First-principles data

Crystal & Space group & Case & Functional & Result & experiment \\
\hline
Y₂Zr₂N₃ & C2/m & - & r²SCAN, from the Fermi surface & average plasma frequency 2.71 eV & - \\
CaNi₂Si₃ & C2/m & - & r²SCAN & B_0 126 GPa & - \\
Ca₂RuGe₂ & C2/m & - & HSE & calculated band gap 0.00 eV & - \\
reidite (ZrSiO₄) & I4₁/a & - & HSE & calculated E_g (direct) 6.08 eV & - \\
α-Bi₂Ti₄O₁₁ & - & carriers: electrons & HSE06 with spin-orbit coupling where it matters & effective mass of electrons 1.82 m_e & - \\
magnesiochromite (MgCr₂O₄) & - & - & r²SCAN+U & mean atomic volume 10.4 Å³/atom & volume = 10.33 Å³/atom (diffraction) \\
Sc₆In₃O₂ & I4/mmm & - & r²SCAN+rVV10 & D_calc 4.89 g cm⁻³; decomposition energy (negative if stable) 107 meV per atom; cohesive energy E_c 4.99 eV/atom; D(E_F) 0.43 per eV per atom & - \\
ZnGeF₆ & R3̄ & - & r²SCAN & D_calc 4.44 g cm⁻³; decomposition energy (negative if stable) -99 meV per atom; cohesive energy E_c 3.98 eV/atom & - \\
La₁₆CoNi₁₁Rh₄ & Fmm2 & spin polarisation off & r²SCAN & enthalpy of formation -0.37 eV/atom & - \\
carlinite (Tl₂S) & - & - & DD-RSH-CAM with spin-orbit coupling & calculated band gap 1.17 eV & band gap = 1.12 eV (anti-CdI2-type superstructure, optical absorption) \\
Hg₄TeS₃ & Pmn2₁ & - & HSE & calculated E_g (direct) 0.28 eV; calculated band gap with SOC 0.20 eV & - \\
Ba₁₆O₁₅S & Im3̄m & - & GGA-PBEsol & D_calc 5.99 g cm⁻³; decomposition energy (negative if stable) 33 meV per atom & - \\
Cu2Ga2Te3S & C2 & W on Cu's site & the study of a defect (r²SCAN+rVV10, against HSE06's band edges) & defect formation enthalpy at mid-gap E_F under the growth conditions most favourable to the defect 4.40 eV & - \\
PdHfTe₂ & Pmna & - & r²SCAN+rVV10 & D_calc 8.53 g cm⁻³; decomposition energy (negative if stable) 74 meV per atom; cohesive energy E_c 4.80 eV/atom; D(E_F) 0.23 per eV per atom & - \\
Dy3TaO7 & C2221 & - & r²SCAN & B_0 155 GPa & - \\
MgMo2O4 & Fd-3m & start: r²SCAN & DFT (r²SCAN) & band gap of the r2SCAN starting point for G0W0 1.52 eV & - \\
ZnGaAlSe4 & I-4 & neutral Al vacancy & r²SCAN & net moment change per monovacancy (ΔM_vac) 3 μ_B & - \\
1T-CrTe₂ & - & - & rev-vdW-DF2 & D_calc 6.71 g cm⁻³; decomposition energy (negative if stable) -18 meV per atom; D(E_F) 0.51 per eV per atom & - \\
Ca₂VO₄ & P2₁/c & - & r²SCAN+U & mean atomic volume 13.2 Å³/atom & - \\
Ti₃VC₄ & Cmmm & - & r²SCAN & elongation of the Wulff polyhedron 1.05; degree of flatness of the equilibrium particle shape 1.001; weighted surface energy of the Wulff shape 1.58 J m⁻²; formation energy of a 5-nanometer particle -0.729 eV/atom; sphericity (Wulff construction) 0.81 & - \\
HoAl3 & Pm-3m & - & RPBE & DFT (RPBE) adsorption energy for H* -0.26 eV & - \\
Zr₂Si & I4/mcm & - & r²SCAN & ΔE_H* (r2SCAN) -1.18 eV & - \\
Rh₅CdGa₄ & P4/mmm & (001) surface plane & r²SCAN & surface energy γ 1.60 J m⁻² & - \\
BaAg₂SnS₄ & I222 & - & DD-r²SCANH with spin-orbit coupling & calculated band gap 1.71 eV & band gap = 1.77 eV (orthorhombic, single crystal) \\